Calculated properties

## B3 AlP, (110) surface plane, 7.8 Å slab
PBE+D3(BJ) results
E_surf: 1.15 J/m²

## CV₂ (P3̄m1, #164), (101̄0) surface plane, 7.5 Å slab
DFT-PBEsol results
nearest-neighbor distance averaged over all atoms: 1.980 Å
film thickness measured between the outermost atomic centers: 6.063 Å
closest atom–atom distance: 1.942 Å

## B2 CoFe (Pm-3m), (110) surface, 11.9 Å film
DFT-PBE results
WF: 4.57 eV

## FeI₂, Ga-on-Fe substitution (Ga_Fe) in a sheet, biaxial strain ε∥ = +0.5%, Ga doping level 14.3%
DFT-PBE results
remark: not the ground state
spin polarization near EF: -88.39 %
total spin moment ms of the cell: 23 μ_B
highest spin moment of any atom: 3.339 μ_B

## ZrSiC₂ (P6₃mc, #186), (101̄0) surface plane, 5.7 Å slab
DFT-PBE results
ionization potential (IP): 2.71 eV

## theta-Al₂O₃
PBE0@PBE results
calculated min. direct gap: 7.386 eV
lab value: Al2O3 (sapphire, R-3c): band gap = 9.0 eV

## AlN (F-43m), (110) surface, 9.3 Å film
HSE06@PBE results
calculated min. direct gap: 4.212 eV
lab value: AlN (F-43m): smallest direct gap = 5.93 eV (film, spectroscopic ellipsometry)

## ScNbB₂ (Pmn2₁, #31), (100) surface plane, 9.5 Å slab
DFT-PBE results
E_surf: 2.50 J/m²